{"compound": "L12 Pt₃Cr", "system": "point defect Au_Cr, Au doping level: 25%", "method": "GGA-PBEsol", "lattice parameter a [angstrom]": 3.885, "average of the 12 shortest interatomic distances from the doping site [angstrom]": 2.793, "lattice volume change on a per-atom basis [%]": 1.842}
{"compound": "L10 MnPt", "method": "r²SCAN", "lattice parameter a [angstrom]": 2.847, "cell length c [angstrom]": 3.646, "measured": "a = 2.726, c = 3.712 Å (diffraction)"}
{"compound": "tetragonal ZnPd₂Pt₅", "space_group": "I4/mmm", "method": "HSE", "mean density of states in a window of roughly ±0.4 eV centred on E_F [states/eV per atom]": 0.658}
{"compound": "BaCaSr2Zn2Bi4", "space_group": "Cm", "method": "PET-OMat-S+D3(BJ) (machine-learned potential)", "polycrystalline transverse sound velocity [km s⁻¹]": 1.529, "Debye temperature from elastic wave velocities [K]": 158.5}
{"compound": "triclinic ordered Cd₀.₅Hg₀.₂₅Zn₀.₂₅S", "space_group": "P1", "system": "neutral point defect V_Zn, 32 atoms/cell", "method": "r2SCAN+SOC", "calculated maximum gap around the Fermi energy [eV]": 1.286, "calculated E_LUMO − E_HOMO [eV]": 0.000}
{"compound": "trigonal SnTaS₂Se₂", "space_group": "P3̄m1", "method": "DFT-LDA", "mean density of states in a window of roughly ±0.4 eV centred on E_F [states/eV per atom]": 0.306}
{"compound": "sodalite-type tetracalcium trialuminate", "system": "point defect H_O (3-fold site), 1 of 26 replaced", "method": "GGA-PBEsol", "remark": "doubtful", "total spin moment per cell [μ_B]": 0.407, "largest single-site spin moment (m_max) [μ_B]": 0.004}
{"compound": "Rh3Cu7", "space_group": "C2/m", "system": "(110) surface, 7.0 Å film", "method": "GGA-PBEsol", "surface formation energy [J m-2]": 2.17}
{"compound": "Ga5N2PAs2", "space_group": "R3m", "system": "(11-20) surface, 5.5 Å film", "method": "HSE", "remark": "doubtful: the cell's symmetry or starting geometry may have kept it from a lower structure", "calculated energy band gap [eV]": 1.25}
{"compound": "monoclinic ordered Hf₂.₅Zr₀.₅N₂O₃", "space_group": "Cm", "system": "neutral point defect V_Hf (site 3 of 5), 32-atom host supercell, chemical potentials taken from the elemental phases", "method": "r²SCAN", "E_f [eV]": 13.99}
{"compound": "monoclinic RhLaGe", "space_group": "C2/m", "system": "(110)-oriented surface, 8.2 Å slab", "method": "PET-MAD-S 1.6 (machine-learned potential)", "surface formation energy [J m-2]": 1.39}
{"compound": "kesterite CZGS", "system": "point defect P_Zn, 1 of 5 replaced", "method": "r2SCAN+rVV10", "total spin moment per cell [μ_B]": 1, "largest single-site spin moment (m_max) [μ_B]": 0.285}
{"compound": "orthorhombic ordered In₀.₇₅Al₀.₂₅P₀.₅As₀.₅", "space_group": "Amm2", "system": "point defect Sn_In (site 2 of 2), 1 of 12 replaced", "method": "rev-vdW-DF2", "remark": "doubtful: it includes the strain energy of another functional's geometry", "ΔE_sub [eV]": 0.83}
{"compound": "hexagonal V₃TaTe₈", "space_group": "P6̄m2", "system": "point defect As_Te (site 4 of 4), 1 of 24 replaced", "method": "r2SCAN+D3(BJ)", "mean density of states in a window of roughly ±0.4 eV centred on E_F [states/eV per atom]": 0.454, "spin polarisation in the vicinity of the Fermi level [%]": 39.45, "largest single-site spin moment (m_max) [μ_B]": 1.442}
{"compound": "triclinic Ag₂F₅", "space_group": "P1̄", "method": "v2-sregTM", "mean density of states in a window of roughly ±0.4 eV centred on E_F [states/eV per atom]": 0.236}
{"compound": "monoclinic Zn₂HgTe₃", "space_group": "Cc", "method": "MACE-MPA-0 (machine-learned potential)", "minimum optical phonon frequency ω_min at the Γ point (imaginary modes negative) [cm^-1]": 28.13}
{"compound": "rhombohedral ScYSe₂", "space_group": "R3m", "system": "(112̄0)-oriented surface, 5.7 Å slab", "method": "BEEF-vdW", "remark": "doubtful: it includes the strain energy of another functional's geometry", "surface formation energy [J m-2]": 0.92}
{"compound": "cubic InRuNb₆", "space_group": "Pm3̄", "system": "point defect Cu_Ru, 1 of 4 replaced", "method": "HSE", "mean density of states in a window of roughly ±0.4 eV centred on E_F [states/eV per atom]": 0.696}
{"compound": "triclinic Au₃Te₆Br₂Cl", "space_group": "P1", "method": "rVV10", "V/N [Å³/atom]": 30.7}
{"compound": "ordered Hf₀.₆Ti₀.₄S₀.₈Se₁.₂", "system": "neutral point defect Hf_Ti (next to 4 S and 2 Se) in a sheet, 30-atom host supercell, chemical potentials taken from the elemental phases", "method": "GGA-PBEsol", "E_f [eV]": -0.71}
{"compound": "cubic zirconium monocarbide", "method": "DFT-LDA", "mean density of states in a window of roughly ±0.4 eV centred on E_F [states/eV per atom]": 0.161}
{"compound": "rhombohedral Zn₂AgBa", "space_group": "R3m", "system": "(112̄0)-oriented surface, 11.2 Å slab", "method": "r²SCAN", "⟨d_NN⟩ [angstrom]": 2.792, "film thickness t from the outermost nuclear positions [angstrom]": 9.543, "separation of the closest pair of atoms [angstrom]": 2.558}
{"compound": "trigonal Al₃CoRhRu", "space_group": "P3m1", "system": "point defect Si_Al (next to 6 Al, 3 Co, 2 Rh and 3 Ru), 1 of 18 replaced", "method": "r²SCAN", "lattice parameter a [angstrom]": 4.138, "cell length c [angstrom]": 5.076, "average of the 14 shortest interatomic distances from the doping site [angstrom]": 2.681, "lattice volume change on a per-atom basis [%]": -0.505}
{"compound": "tetragonal Ir₂Mo₅Nb", "space_group": "P4̄m2", "system": "neutral point defect V_Mo (site 2 of 2), 32-atom host supercell, chemical potentials taken from the elemental phases", "method": "r2SCAN+SOC", "remark": "doubtful: it includes the strain energy of another functional's geometry", "E_f [eV]": 1.73}